First-principles data

tetragonal BaLaMgRuO$_6$ [I$\bar{4}$, #82] was studied in harmonic phonons (r²SCAN, with PBEsol+U's Born charges), where its softest optical mode frequency at the Γ point (r2SCAN, negative for an unstable mode) equals -44 1/cm, its highest q = 0 phonon frequency from the analytic part of the r2SCAN dynamical matrix equals 728 1/cm, its minimum r2SCAN phonon frequency at cell-doubling zone-boundary points (negative if imaginary) equals 44 1/cm, its largest-magnitude imaginary frequency in the r2SCAN phonon spectrum (shown as negative, 0 if none) equals -44 1/cm and its r²SCAN maximum phonon frequency ω$_{max}$ equals 728 1/cm.
Within r²SCAN, harmonic, full-Heusler Ni$_2$TiSn is found to have a softest optical mode frequency at the Γ point (r2SCAN, negative for an unstable mode) of 114 1/cm, a highest q = 0 phonon frequency from the analytic part of the r2SCAN dynamical matrix of 221 1/cm, a minimum r2SCAN phonon frequency at cell-doubling zone-boundary points (negative if imaginary) of -20 1/cm, a largest-magnitude imaginary frequency in the r2SCAN phonon spectrum (shown as negative, 0 if none) of -20 1/cm and a r²SCAN maximum phonon frequency ω$_{max}$ of 251 1/cm.
Within r²SCAN+rVV10, harmonic, RbRh2Sb2 [I4/mmm] is found to have a softest optical mode frequency at the Γ point (r2SCAN, negative for an unstable mode) of 79 1/cm, a highest q = 0 phonon frequency from the analytic part of the r2SCAN dynamical matrix of 241 1/cm, a minimum r2SCAN phonon frequency at cell-doubling zone-boundary points (negative if imaginary) of 32 1/cm, a largest-magnitude imaginary frequency in the r2SCAN phonon spectrum (shown as negative, 0 if none) of 0 1/cm, a r²SCAN maximum phonon frequency ω$_{max}$ of 245 1/cm and a r2SCAN phonon frequency averaged over all modes of 138 1/cm.
Within r²SCAN, harmonic, AgHg2BSe4 [I-4] is found to have a softest optical mode frequency at the Γ point (r2SCAN, negative for an unstable mode) of 14 1/cm, a highest q = 0 phonon frequency from the analytic part of the r2SCAN dynamical matrix of 532 1/cm, a minimum r2SCAN phonon frequency at cell-doubling zone-boundary points (negative if imaginary) of 15 1/cm, a largest-magnitude imaginary frequency in the r2SCAN phonon spectrum (shown as negative, 0 if none) of 0 1/cm, a r²SCAN maximum phonon frequency ω$_{max}$ of 552 1/cm and a r2SCAN phonon frequency averaged over all modes of 163 1/cm.
orthorhombic CaMg$_{14}$CrO$_{16}$ [Pmmm, #47] was studied in harmonic phonons (r²SCAN, with PBEsol+U's Born charges), where its softest optical mode frequency at the Γ point (r2SCAN, negative for an unstable mode) equals 174 1/cm, its highest q = 0 phonon frequency from the analytic part of the r2SCAN dynamical matrix equals 671 1/cm, its minimum r2SCAN phonon frequency at cell-doubling zone-boundary points (negative if imaginary) equals -147 1/cm, its largest-magnitude imaginary frequency in the r2SCAN phonon spectrum (shown as negative, 0 if none) equals -147 1/cm and its r²SCAN maximum phonon frequency ω$_{max}$ equals 726 1/cm.
SrAl2Si2O8 [P-3c1] was studied in r²SCAN, harmonic, where its softest optical mode frequency at the Γ point (r2SCAN, negative for an unstable mode) equals 69 1/cm, its highest q = 0 phonon frequency from the analytic part of the r2SCAN dynamical matrix equals 1270 1/cm, its minimum r2SCAN phonon frequency at cell-doubling zone-boundary points (negative if imaginary) equals 36 1/cm, its largest-magnitude imaginary frequency in the r2SCAN phonon spectrum (shown as negative, 0 if none) equals 0 1/cm, its r²SCAN maximum phonon frequency ω$_{max}$ equals 1270 1/cm and its r2SCAN phonon frequency averaged over all modes equals 493 1/cm.
Within r²SCAN+rVV10, harmonic, monoclinic Sn$_5$Se$_7$ [C2/m, #12] is found to have a softest optical mode frequency at the Γ point (r2SCAN, negative for an unstable mode) of 29 1/cm, a highest q = 0 phonon frequency from the analytic part of the r2SCAN dynamical matrix of 194 1/cm, a minimum r2SCAN phonon frequency at cell-doubling zone-boundary points (negative if imaginary) of 17 1/cm, a largest-magnitude imaginary frequency in the r2SCAN phonon spectrum (shown as negative, 0 if none) of 0 1/cm, a r²SCAN maximum phonon frequency ω$_{max}$ of 203 1/cm and a r2SCAN phonon frequency averaged over all modes of 112 1/cm.
GaGeSe [R-3m] was studied in r²SCAN+D4, harmonic, where its softest optical mode frequency at the Γ point (r2SCAN, negative for an unstable mode) equals 49 1/cm, its highest q = 0 phonon frequency from the analytic part of the r2SCAN dynamical matrix equals 308 1/cm, its minimum r2SCAN phonon frequency at cell-doubling zone-boundary points (negative if imaginary) equals 15 1/cm, its largest-magnitude imaginary frequency in the r2SCAN phonon spectrum (shown as negative, 0 if none) equals 0 1/cm, its r²SCAN maximum phonon frequency ω$_{max}$ equals 308 1/cm and its r2SCAN phonon frequency averaged over all modes equals 172 1/cm.
monoclinic Hf$_2$NbC$_2$ [C2/c, #15] was studied in r²SCAN, harmonic, where its softest optical mode frequency at the Γ point (r2SCAN, negative for an unstable mode) equals 92 1/cm, its highest q = 0 phonon frequency from the analytic part of the r2SCAN dynamical matrix equals 640 1/cm, its minimum r2SCAN phonon frequency at cell-doubling zone-boundary points (negative if imaginary) equals 53 1/cm, its largest-magnitude imaginary frequency in the r2SCAN phonon spectrum (shown as negative, 0 if none) equals 0 1/cm, its r²SCAN maximum phonon frequency ω$_{max}$ equals 640 1/cm and its r2SCAN phonon frequency averaged over all modes equals 327 1/cm.
rhombohedral NiGe(BO$_3$)$_2$ [R$\bar{3}$, #148] was studied in harmonic phonons (r²SCAN, with PBEsol+U's Born charges), where its softest optical mode frequency at the Γ point (r2SCAN, negative for an unstable mode) equals 238 1/cm, its highest q = 0 phonon frequency from the analytic part of the r2SCAN dynamical matrix equals 1253 1/cm, its minimum r2SCAN phonon frequency at cell-doubling zone-boundary points (negative if imaginary) equals 120 1/cm, its largest-magnitude imaginary frequency in the r2SCAN phonon spectrum (shown as negative, 0 if none) equals 0 1/cm, its r²SCAN maximum phonon frequency ω$_{max}$ equals 1406 1/cm and its r2SCAN phonon frequency averaged over all modes equals 570 1/cm.
Within r²SCAN+rVV10, harmonic, tetragonal Sr$_2$TaO$_4$ [I4/mmm, #139] is found to have a softest optical mode frequency at the Γ point (r2SCAN, negative for an unstable mode) of 98 1/cm, a highest q = 0 phonon frequency from the analytic part of the r2SCAN dynamical matrix of 660 1/cm, a minimum r2SCAN phonon frequency at cell-doubling zone-boundary points (negative if imaginary) of 40 1/cm, a largest-magnitude imaginary frequency in the r2SCAN phonon spectrum (shown as negative, 0 if none) of 0 1/cm, a r²SCAN maximum phonon frequency ω$_{max}$ of 750 1/cm and a r2SCAN phonon frequency averaged over all modes of 275 1/cm.
As measured, Si3N4 (P63/m) has a highest zone-centre phonon of 1045 cm⁻¹ (beta, ceramic, 300 K, micro-Raman). beta-silicon nitride was studied in r²SCAN, harmonic, where its softest optical mode frequency at the Γ point (r2SCAN, negative for an unstable mode) equals 185 1/cm, its highest q = 0 phonon frequency from the analytic part of the r2SCAN dynamical matrix equals 1069 1/cm, its minimum r2SCAN phonon frequency at cell-doubling zone-boundary points (negative if imaginary) equals 101 1/cm, its largest-magnitude imaginary frequency in the r2SCAN phonon spectrum (shown as negative, 0 if none) equals 0 1/cm, its r²SCAN maximum phonon frequency ω$_{max}$ equals 1145 1/cm and its r2SCAN phonon frequency averaged over all modes equals 625 1/cm.